| formula | symmetry | system | lab value | functional | remark | result |
|---|---|---|---|---|---|---|
| Zr₄CN₃ | Cmmm | +2% axial strain in the [001] direction | - | SCAN | - | density of states within about 0.2 eV of the Fermi level 0.281 states/eV per atom |
| FeTi₄S₈ | C2/m | external pressure of 10 GPa | - | DFT-r2SCAN | - | density of states within about 0.4 eV of the Fermi level 0.391 states/eV per atom |
| Ge₂Sb₂Se₂Te₃ | Cm | - | - | MACE-MPA-0 (machine-learned potential) | - | lowest optical phonon at the zone centre (negative if imaginary) -95.19 cm⁻¹ |
| YLuGa2O6 | I-42m | - | - | DFT-PBE | - | density 7.458 g/cm³; mean distance to the nearest neighbour 2.026 Å; lattice constant a 5.400 Å; lattice constant c 7.625 Å; mean distance from the Ga site to its 6 nearest neighbours 1.967 Å |
| cubic CsPbF3 | Pm-3m | +2% biaxial strain in the (001) plane | unstrained CsPbF3 (Pm-3m): volume = 21.77 Å³/atom (diffraction) | DFT-r2SCAN | - | volume 23 Å³/atom |
| Ga₂InP₂As | Imm2 | +2.4% axial strain in the [100] direction | - | HSE06@PBE | - | calculated band gap 1.5 eV |
| Ge₃S₄Se₂ | - | 2D sheet | - | GLLB-SC | - | calculated band gap 0.5 eV |
| LiAgSb₂F₁₂ | R-3m | - | - | DFT-PBEsol | - | lattice constant a 5.686 Å; lattice constant c 29.64 Å; density 3.519 g/cm³; mean distance to the nearest neighbour 1.947 Å; shortest distance from F to its first shell of neighbours 1.907 Å; longest distance from F to its first shell of neighbours 2.054 Å |
| TaSc₃O₇ | Cmmm | with the lattice vectors of Y₃TaO₇ | - | DFT-PBE | - | calculated smallest direct gap 2.658 eV |
| GaBPAs | P3m1 | - | - | PET-MAD-S 1.6 (machine-learned potential) | - | elastic constant C44 60.90 GPa; Poisson's ratio (Hill average) 0.215; Vickers hardness (empirical estimate) 10.34 GPa; longitudinal speed of sound in a polycrystal 6.401 km/s; transverse speed of sound in a polycrystal 3.855 km/s; elastic Debye temperature 495.6 K |
| La2I3Br3 | P-6 | -3% biaxial strain in the (11-20) plane | - | DFT (LDA) | - | mean electron mass 1.33 m_e |
| Tl2BrCl | P4/mmm | - | - | DFT-PBE | - | energy of formation -1.0 eV/atom |
| NiPdPt₂Co₂ | C2/m | - | - | PW91 | - | net moment 0.9 μB/atom |
| Ge₂HfSiN₄O₂ | P1 | +1% axial strain in the [010] direction | - | DFT-PBE | - | longest distance from Ge to its first shell of neighbours 1.890 Å; mean transverse strain -0.305 % |
| IrScSi₃ | I4mm | - | - | DFT-r2SCAN | - | density of states within about 0.2 eV of the Fermi level 0.280 states/eV per atom |
| Co₃Ru | C2/m | - | - | DFT-r2SCAN | - | net moment 1.7 μB/atom |
| FeB-type HfSi | Pnma | -0.5% uniaxial strain along [100] | HfSi (Pnma): a = 6.889, b = 3.772, c = 5.223 Å (diffraction, on the paper's own axes); unstrained HfSi (FeB type, Pnma): density = 10.27 g/cm³ | DFT-PBE | - | lattice constant a 6.863 Å; lattice constant b 3.800 Å; lattice constant c 5.249 Å; density 10.02 g/cm³; mean distance to the nearest neighbour 2.592 Å; shortest distance from Hf to its first shell of neighbours 2.710 Å |
| strontium copper tellurate | I4/m | - | - | DFT-PBE | - | calculated band gap 1.1 eV |
| AlGa₃O₆ | R3 | - | - | DFT-r2SCAN | - | mean electron mass 0.30 m_e |
| Zn₅S₂Se₂Te | I-4m2 | - | - | DFT-PBEsol | - | energy of formation -0.6 eV/atom |
| NaSrIn3P4 | P-43m | - | - | GW (G0W0@PBE) | - | calculated smallest direct gap 0.738 eV |
| 1T-SnSSe | - | - | - | PBE+D3(BJ) | - | shear modulus (Hill average) 21.26 GPa; Young's modulus (Hill average) 53.08 GPa; elastic constant C11 113.6 GPa; elastic constant C12 31.12 GPa; elastic constant C13 15.60 GPa |
| PtO | P42/mmc | - | - | MACE-MPA-0 (machine-learned potential) | doubtful: it relaxed to a cell whose proportions differ from the given one's by over 8% | lowest optical phonon at the zone centre (negative if imaginary) 111.3 cm⁻¹ |
| gallium vanadate | Cmmm | - | - | CHGNet 0.3.0 (machine-learned potential) | - | bulk modulus 155 GPa |